First-principles data

| Formula | Symmetry | Case | Functional | Remark | Result | measured |
|---|---|---|---|---|---|---|
| FrTl2Cl3 | I4/mmm | neutral Cl vacancy (next to 1 Fr and 5 Tl), 30-atom cell, from the pure elements | r2SCAN+rVV10 | - | formation enthalpy 3.58 eV | - |
| NbRhNi intermetallic | Amm2, #38 | (010) surface plane, t_film = 3.6 Å | r²SCAN | - | work function 4.16 eV | - |
| Cs2TaOCl5 | I4mm | neutral O vacancy, 36-atom cell, from the pure elements | WC | doubtful: it includes the strain energy of another functional's geometry | formation enthalpy 5.48 eV | - |
| niobium tungsten titanium oxide (Nb2WTiO8) | Cmmm, #65 | - | GGA-PBEsol | - | elastic-constant Debye temperature TD 571.6 K | - |
| Mg7In2Ga intermetallic | P3m1, #156 | - | r²SCAN | - | electronic density of states near the Fermi level (within about 0.4 eV) 0.308 states/eV per atom | - |
| MgRh2Ni intermetallic | I-4m2, #119 | - | vdW-DF | - | electronic density of states near the Fermi level (within about 0.2 eV) 1.133 states/eV per atom; ⟨vF⟩ 1.972 10⁵ m/s | - |
| Sr2Ca2SbBiO | I4mm, #107 | - | SevenNet-l3i5+D3(BJ) (machine-learned potential) | without LO-TO splitting | ω_max(Γ) 288 cm⁻¹ | - |
| barium magnesium hydride (Ba2MgH6) | P-3m1, #164 | - | r²SCAN | - | lattice parameter a 5.685 Å; unit-cell edge length c 4.513 Å; crystallographic density Dx 4.009 g cm⁻³; avg. NN distance rNN 2.137 Å; avg. distance from Ba to its 12 NNs 2.808 Å | a = 5.731, c = 4.519 Å (298 K, synchrotron powder XRD) |
| Y6Rh5Ga intermetallic | Immm, #71 | (001) surface plane, t_film = 21.7 Å | rev-vdW-DF2 | doubtful: it includes the strain energy of another functional's geometry | E_surf 1.41 J m⁻² | - |
| lutetium manganese carbide (LuMn2C2) | Fddd, #70 | - | r2SCAN+rVV10 | - | formation energy from the elements -0.29 eV/atom | - |
| chalcopyrite CdGeP2 | I-42d, #122 | vanadium atom occupying a Cd lattice site, 25% V doping | r²SCAN | - | lattice parameter a 5.738 Å; unit-cell edge length c 10.70 Å; average distance from the dopant site to its 4 nearest neighbors 2.423 Å; per-atom volume change ΔV/V0 -1.970 % | - |
| wurtzite BeO | P63mc | P substituting for O, 2.78% P | r2SCAN-L | - | total magnetization of the cell 1 μ_B; maximum spin magnetic moment on a single atom 0.323 μ_B | - |
| LuRhSn intermetallic | P31m, #157 | - | GGA-PBEsol | - | electronic density of states near the Fermi level (within about 0.4 eV) 0.550 states/eV per atom | - |
| hafnium titanium germanide (Hf2TiGe2) | P4/mbm, #127 | (101) surface plane, t_film = 9.8 Å | r2SCAN+SOC | - | electronic density of states near the Fermi level (within about 0.2 eV) 0.874 states/eV per atom | - |
| ZnCd5Se3TeS2 | Pm, #6 | - | GGA-PBEsol | - | electron effective mass m* 0.06 m₀ | - |
| K2NiF4-type K2CoF4 | I4/mmm | (001) surface, 19.6 Å film | PBEsol+DMFT | - | largest screened d-shell local moment in the paramagnetic phase 2.924 μ_B; largest instantaneous d-shell magnetic moment 2.937 μ_B | - |
| SrSiAs2 | - | (110) thin film, thickness ≈ 10 Å, indices referred to the ordered cell | HLE16 | - | E_vac − E_CBM 3.78 eV | - |
| ordered Sn0.1Ge0.9 | Imm2, #44 | neutral V_Ge (site 5 of 5), 30-atom supercell, Ge-rich conditions | GGA-PBEsol | doubtful: it relaxed to a cell whose proportions differ from the given one's by over 8% | formation enthalpy 2.42 eV | - |
| WC-type NbN | - | Sb_Nb, sublattice concentration 1/18 | vdW-DF2 | - | energy of substitution 5.66 eV | - |
| ε-InSe | P-6m2, #187 | Zn_In (site 2 of 2), sublattice concentration 1/16 | r2SCAN+D3(BJ) | doubtful | energy of substitution 0.73 eV | - |
| ordered ScAs0.5Sb0.5 | R-3m, #166 | (11-20) surface plane, t_film = 3.9 Å | HSE06 | - | E_vac − E_CBM 3.75 eV | - |
| Cd6SnO8 | Fm-3m | - | HSEsol | - | theoretical E_gap 1.28 eV | - |
| InGaSe3 | C2/m | Hg substituting for Ga, 1 in 6 | rVV10 | doubtful: the moment doesn't fit the electron count, so bands are partly filled on this k-mesh | total magnetization of the cell 0.647 μ_B; maximum spin magnetic moment on a single atom 0.090 μ_B | - |
| EuAgSeF | P4/nmm, #129 | - | GGA-PBEsol | - | net magnetization 1.74 μB/atom | - |
| TiSn2PtSe8 | P3m1 | In substituting for Sn (site 1 of 2), 1 in 6 | r2SCAN+rVV10 | - | lattice parameter a 3.741 Å; unit-cell edge length c 23.50 Å; average distance from the dopant site to its 6 nearest neighbors 2.722 Å; per-atom volume change ΔV/V0 -1.670 % | - |
| ScRh2Ni intermetallic | P4/mmm, #123 | Cu_Ni, sublattice concentration 1/8 | r²SCAN | - | electronic density of states near the Fermi level (within about 0.4 eV) 0.990 states/eV per atom | - |
| calcium yttrium arsenide (CaY2As2) | P4/mbm, #127 | - | v2-sregTM | - | theoretical E_gap 0.00 eV | - |
| Hf5Mn4Ru | P4/mmm | - | MACE-MPA-0 (machine-learned potential) | - | lowest Γ-point phonon frequency excluding acoustic modes (imaginary reported as negative) 47.38 cm⁻¹ | - |
| rubidium hafnium chloride (Rb2HfCl6) | - | (10-11) thin film, thickness ≈ 12 Å, indexed as {111} in the underlying cubic cell, Cs substituted for the outermost Rb | GGA-PBEsol | - | VBM depth below vacuum 6.69 eV | - |
| Mg4Rh5Zn | P4/mmm | - | GGA-PBEsol | - | formation energy from the elements -0.38 eV/atom | - |
| RbSO4F | P-1, #2 | Cl_O (site 4 of 4), sublattice concentration 1/16 | r2SCAN+rVV10 | - | total magnetization of the cell 1 μ_B; maximum spin magnetic moment on a single atom 0.509 μ_B | - |
| RuCl2Br | Cc, #9 | - | rVV10 | - | electronic density of states near the Fermi level (within about 0.4 eV) 0.697 states/eV per atom | - |